Calculated properties

PBEsol+DMFT run on trigonal HfNbPtS6 [P3m1, trigonal], [11-20] axis strained uniaxially by +1% finished: largest long-lived d-shell local moment in the paramagnetic state = 0.227 Bohr magnetons, instantaneous d-shell moment (maximum over sites) = 1.683 Bohr magnetons, mass enhancement m*/m = 1.167
EAM (force field) run on tetragonal FeCu7 [I4/mmm, tetragonal] finished: bulk modulus B_0 = 135 GPa
HSE06 run on tetragonal Cs2NaSbO4 [I-4, tetragonal], P = 1 GPa finished: unit-cell edge length a = 6.433 Å, c = 8.277 Å, ρ_calc = 4.601 g cm⁻³, mean nearest-neighbour distance = 2.234 Å, minimum first-shell distance around O = 1.885 Å, longest center-to-vertex distance in the O coordination polyhedron = 1.885 Å
LDA run on hexagonal scandium antimonide [P6_3/mmc, hexagonal] (remark: doubtful: it includes the strain energy of another functional's geometry) finished: E_form = -0.98 eV/atom; vs experimental value: ScSb (Fm-3m): formation enthalpy = -224 kJ/mol (298 K, direct synthesis calorimetry)
GGA-PBEsol run on monoclinic Pt3IrGe4 [C2/m, monoclinic] finished: lowest zone-center optical phonon frequency (negative if imaginary) = 44.75 cm-1
GFN1-xTB (tight binding) run on monoclinic SnGe5 [Cm, monoclinic], P = 1.5 GPa finished: V/N = 24.9 Å^3/atom
GGA-PBEsol run on tetragonal CrHg3 [I4/mmm, tetragonal] (remark: not the ground state) finished: Young's modulus (Voigt–Reuss–Hill average) = 21.50 GPa, frequency of the highest optical mode at Γ in the computed cell = 126.4 cm-1, polycrystalline Poisson's ratio ν (Hill average) = 0.449, longitudinal sound speed in the polycrystalline material = 2.430 km s⁻¹, polycrystalline shear wave velocity = 0.739 km s⁻¹, θ_D from elastic constants = 92.40 K
PET-OMAD-S (machine-learned potential) run on AgAlPbS4 [C2] finished: E_form = -0.40 eV/atom
r²SCAN run on Cd6S4SeTe [P3m1] finished: E_form = -0.72 eV/atom
GGA-PBEsol run on tetragonal Ti5Cu4Al [P4/mmm, tetragonal] (remark: without LO-TO splitting) finished: top zone-centre optical mode = 320 cm-1
r²SCAN run on hexagonal LaDyNi4Ga2 [P-6m2, hexagonal] finished: magnetic moment per atom = 0.61 μB per atom
r²SCAN run on HfSiO4 [F-43m] finished: static dielectric constant κ = 3.7; vs experimental value: HfSiO4 (amorphous): static permittivity = 11
r²SCAN run on trigonal Mg3Cd3S4Se2 [P3m1, trigonal], biaxial ε_∥ = -3%, (0001) plane finished: electron effective mass = 0.22 m₀
HSE06 run on tetragonal Ti2AlCN2 [I4mm, tetragonal], P = 8 GPa finished: V/N = 9.0 Å^3/atom
GGA-PBEsol run on Ga4AlP2As3 [Imm2], -1.2% biaxial strain in the (010) plane (remark: doubtful) finished: optical constant k at λ = 589 nm = 0.382
PET-MAD-S 1.6 (machine-learned potential) run on tetragonal BaAg2SiSe4 [I-42m, tetragonal] finished: stiffness matrix element C44 = 15.18 GPa, polycrystalline Poisson's ratio ν (Hill average) = 0.345, longitudinal sound speed in the polycrystalline material = 3.391 km s⁻¹, polycrystalline shear wave velocity = 1.649 km s⁻¹, θ_D from elastic constants = 185.6 K